1. zinc metavanadate (space group #5): HSE06 theoretical widest DOS gap near the Fermi level E_F 4.034 eV, theoretical E_LUMO − E_HOMO 4.034 eV; vs measured: ZnV2O6 (C2/m): band gap 2.09 eV (powder, diffuse reflectance)
2. KLiSnN2 (space group P-4m2), In substituting for Sn, 16.7% In: PBEsol (remark: doubtful: two programs disagree under PBEsol) theoretical widest DOS gap near the Fermi level E_F 0.461 eV
3. SiC3 (space group R3m), O substituting for C (next to 3 C and 1 Si), under -0.75% of biaxial strain in the (0001) plane ({111} on the underlying cubic axes), 1 in 21: HSE06 theoretical widest DOS gap near the Fermi level E_F 0.869 eV, theoretical E_LUMO − E_HOMO 0.406 eV
4. Al2GaN3 (space group #156), Sn replacing Ga, on 1 of 4 sublattice sites: PBEsol0 theoretical widest DOS gap near the Fermi level E_F 3.598 eV, theoretical E_LUMO − E_HOMO 0.000 eV; vs measured: Al2GaN3 (alloy, P63mc): band gap 4.87 eV (film, optical transmittance and reflectance)